* Y2Au in No. 62, Cd dopant on an Au site, 1-in-8 replacement: AM05 density of states N(E) averaged over approximately E_F ± 0.4 eV 0.864 states/eV per atom
* GaAlSb2 in Pca21: PET-OMat-S (machine-learned potential) volume per atom 27.5 Å^3/atom
* Ti4VMo in No. 38: r2SCAN meta-GGA avg. distance from Ti to its 8 NNs 2.777 Å
* silver aluminum selenide (101) surface in No. 84, film 12.9 angstroms in thickness: DFT (PBEsol) ionization energy 5.88 eV
* NbCrTe5 in No. 11: DFT (PBEsol) a-axis lattice constant 9.796 Å, unit cell dimension b 3.704 Å, c-axis length 11.17 Å, density ρ 7.114 g/cm³, mean NN distance 2.735 Å, β (conventional cell) 115.6 degrees
* RhCo2 in No. 227, neutral Rh vacancy, 24-atom supercell: DFT (PBEsol) density of states N(E) averaged over approximately E_F ± 0.4 eV 1.181 states/eV per atom, spin polarization ratio near the Fermi energy -63.26 %, net spin magnetic moment per cell 35.39 Bohr magnetons, maximum site-projected spin moment 1.900 Bohr magnetons
* Zr4NS (110) surface in No. 109, film 8.4 angstroms in thickness: HSE06 hybrid DFT vacuum work function 3.02 eV
* GaAl2PAs2 (001) surface in No. 71, film 11.3 angstroms in thickness: optB88-vdW (remark: doubtful: it includes the strain energy of another functional's geometry) E_surf 0.77 J m-2
* B20 nickel monosilicide in No. 198, W dopant on a Si site, 1-in-16 replacement: r2SCAN meta-GGA a-axis lattice constant 4.503 Å, average nearest-neighbor distance at the 7-coordinate dopant site 2.564 Å, per-atom volume change ΔV/V_0 2.579 %
* Hf2ZrTiSe8 in No. 10, Y dopant on a Hf site, 1-in-6 replacement: r2SCAN+D3(BJ) substitution energy E_sub -0.19 eV
* Y6Rh5Ga (001) surface in No. 71, film 21.7 angstroms in thickness: rev-vdW-DF2 (remark: doubtful: it includes the strain energy of another functional's geometry) E_surf 1.41 J m-2
* Ga6N2P3As in No. 156, Te dopant on an As site, 1-in-4 replacement: r2SCAN+rVV10 (remark: doubtful: the moment doesn't fit the electron count, so bands are partly filled on this k-mesh) theoretical E_LUMO − E_HOMO 0.000 eV
* IrPd5 in No. 38: optB88-vdW density of states N(E) averaged over approximately E_F ± 0.4 eV 1.756 states/eV per atom
* Sr3Cu2Zn2As4 in No. 164, neutral Cu-on-As antisite defect (3-fold site), 33 atoms per supercell, pure elements as reference: DFT (PBEsol) energy of formation 3.34 eV
* Cu2GaAl3 in No. 115: r2SCAN meta-GGA a-axis lattice constant 4.055 Å, c-axis length 5.714 Å
* Au2SnBi, (001) film, about 8 Å thick ({10-10} on the underlying hexagonal axes), with In for the outermost Bi: HSE06 hybrid DFT theoretical E_g 0.00 eV
* Ba2Se3 (110) surface in No. 109, film 8.6 angstroms in thickness: rev-vdW-DF2 theoretical E_g^dir 1.556 eV
* MgInAl in P4/nmm, (100) surface, 10.8 Å film: SevenNet-0 (machine-learned potential) E_surf 0.49 J m-2
* Mn2FeGa in No. 225: SOGGA density of states N(E) averaged over approximately E_F ± 0.2 eV 0.924 states/eV per atom, average Fermi velocity 1.532 10⁵ m/s, spin polarization ratio near the Fermi energy 54.57 %, maximum site-projected spin moment 2.582 Bohr magnetons
* Zn5SSe2Te2 in No. 119: DFT-LDA average electron effective mass 0.09 m_e
* IrIn2BiO8 (010) surface in No. 65, film 3.5 angstroms in thickness: r2SCAN meta-GGA (remark: not the ground state) E_surf 0.79 J m-2
* Ti5Ir6Zn in No. 12, neutral Zn-on-Ir antisite defect (next to 4 Ir, 6 Ti and 2 Zn), 24 atoms per supercell, pure elements as reference: SevenNet-l3i5 (machine-learned potential) energy of formation 1.37 eV
* Ga2AlN2P in No. 44, neutral P-on-N antisite defect, 30-atom supercell: HSE06 hybrid DFT theoretical widest DOS gap near the Fermi level E_F 1.251 eV, theoretical E_LUMO − E_HOMO 1.251 eV
* Cs4SrCaMg2Bi4 in No. 121: r2SCAN meta-GGA average electron effective mass 0.14 m_e
* orthorhombic BaSi2 in Pnma: r2SCANh theoretical widest DOS gap near the Fermi level E_F 1.465 eV, theoretical E_LUMO − E_HOMO 1.465 eV; vs measured: band gap 1.3 eV
* PbTe2 (001) surface in No. 205, film 15.3 angstroms in thickness: HSEsol ionization energy 4.66 eV
* Pt2Se3Te in No. 6, neutral Se vacancy (site 3 of 3), 24-atom supercell: HSE06+D3(BJ) density of states N(E) averaged over approximately E_F ± 0.4 eV 0.249 states/eV per atom
* TiNi6Zn in No. 123, neutral Zn vacancy, 32-atom supercell: r2SCAN meta-GGA density of states N(E) averaged over approximately E_F ± 0.4 eV 0.658 states/eV per atom, spin polarization ratio near the Fermi energy -57.04 %, net spin magnetic moment per cell 7.015 Bohr magnetons, maximum site-projected spin moment 0.441 Bohr magnetons
* chalcopyrite silver gallium selenide, In dopant on a Ga site, 1-in-8 replacement: HSE06 hybrid DFT theoretical widest DOS gap near the Fermi level E_F 1.328 eV, theoretical E_LUMO − E_HOMO 1.328 eV; vs measured: undoped AgGaSe2 (I-42d): band gap 1.8 eV (powder, optical band gap)
* Na4CoO4 in No. 2, neutral O vacancy (site 3 of 4), 36-atom supercell: DFT (PBEsol) (remark: not the ground state) net spin magnetic moment per cell 18 Bohr magnetons, maximum site-projected spin moment 2.858 Bohr magnetons
* CsAgBiCl6 (100) surface in No. 5, film 3.6 angstroms in thickness: HSEsol (remark: doubtful: the average over energy may be far from the value at the Fermi level itself, and can even change the other way) density of states N(E) averaged over approximately E_F ± 0.2 eV 0.626 states/eV per atom
* InGa3As2Sb2 in C2, neutral In-on-As antisite, 32-atom cell, from the pure elements: DFT (PBEsol) (remark: doubtful) energy of formation 1.63 eV